compound	symmetry	method	bulk modulus B_0 [GPa]	experimental value
tetragonal Cs1 Ge4 Ir4 Y1	P4/mmm	r2SCAN+rVV10	73	-
SiN2	Pa-3	r2SCAN+rVV10	355	bulk modulus = 354 GPa
cubic Pb1 Pt1 Tl1	F-43m	r2SCAN+rVV10	81	-
rhombohedral Ca1 O6 Sr3 Zr1	R-3c	r2SCAN meta-GGA	98	-
hexagonal Cs1 O2 Rh1	P63/mmc	r2SCAN meta-GGA	123	-
ScCoPt5Sn	P4/mmm	r2SCAN meta-GGA	205	-
tetragonal Co1 Cr1 Mg1 O4	P4122	r2SCAN meta-GGA	200	-
orthorhombic Hg29 Li4 Mn2 Se32	Cmm2	r2SCAN+rVV10	49	-
monoclinic Hf10 In1 La6 S20 Se6	C2/m	r2SCAN meta-GGA	34	-
rhombohedral Ir2 Ni13 O16	R-3m	r2SCAN+U	197	-
CsC7Bi3	Pc	r2SCAN+rVV10	53	-
La2Be2O5	C2/c	r2SCAN meta-GGA	153	-
tetragonal B3 Ni1 V1	I41/amd	r2SCAN meta-GGA	290	-
orthorhombic Ge1 Ir1 Ti1	Pnma	r2SCAN meta-GGA	205	-
monoclinic Ni2 Pd3 Se5 Te5	Cm	r2SCAN+rVV10	60	-
rhombohedral Ba8 Bi3 Pt3	R3	r2SCAN+rVV10	29	-
cubic Ge3 Nb4	I-43d	DFT (PBEsol)	179	-
celsian (BaAl2Si2O8)	-	DFT (PBEsol)	85	-
Zn2Ga2S5	P1	r2SCAN meta-GGA	50	-
TiV2Tc3	Cmmm	r2SCAN meta-GGA	251	-
rhombohedral Ga2 N1	R3m	r2SCAN meta-GGA	122	-
rhombohedral Ba10 Ni5 O30 Ta4	R-3m	r2SCAN+U	104	-
orthorhombic Ac1 B6 C3 La2 Ni6	Immm	r2SCAN meta-GGA	169	-
rhombohedral Ba2 Li6 Sr1 Te6	R-3	r2SCAN+rVV10	30	-